Task: estimate the HSE06@PBE result for 8H-ZnS (P6₃mc, #186) (+2.4% (0001) biaxial strain, out-of-plane dimension fixed).
Answer: calculated smallest direct gap 3.017 eV
In the lab, unstrained ZnS (8H, P63mc) shows a band gap of 3.83 eV.

Q: What does DFT (r2SCAN) give for orthorhombic TiPtSi (Pnma, #62) (biaxially strained by -1.2% in the (100) plane)?
A: The lattice constant a is 6.424 Å, the lattice constant b is 3.751 Å, the lattice constant c is 7.261 Å, the density is 10.29 g/cm³, the mean distance to the nearest neighbour is 2.452 Å and the shortest distance from Ti to its first shell of neighbours is 2.621 Å.
Experiment gives TiPtSi (Pnma) a = 6.336, b = 3.802, c = 7.337 Å (powder XRD, on the paper's own axes).